1. MnO3Cl (Cmc2_1): HSE06 hybrid DFT calculated band gap 2.97 eV
2. Be2BCN (P6_3/mmc): DD-r2SCANH calculated band gap 2.55 eV
3. CNBr (Pmmn): r2SCAN+D4 calculated band gap 5.41 eV
4. Cs3SbS2F4 (P1), start: HSE06: GW (G₀W₀@HSE06) calculated band gap 4.25 eV
5. NaPF6 (P-31c): HSE06 hybrid DFT calculated band gap 10.12 eV
6. Nb3Tl2Se6 (R32): r2SCAN meta-GGA calculated band gap 0.00 eV
7. PbZrF8 (P422): HSE06 hybrid DFT calculated band gap 4.26 eV
8. FeO5S (C2/c): r2SCAN meta-GGA calculated band gap 0.83 eV
9. MgCl2 (Fm-3m): HSE06 hybrid DFT calculated band gap 4.63 eV [lab value: MgCl2 (R-3m): band gap 9.2 eV]
10. SnCaO3 (R-3): DD-r2SCANH with spin-orbit coupling calculated band gap 6.17 eV [lab value: band gap 4.4 eV (powder, optical absorption)]
11. LaLuF6 (P1): r2SCAN meta-GGA calculated band gap 7.01 eV
12. ScCuBaSe3 (Cmcm): HSE06 hybrid DFT calculated band gap 1.43 eV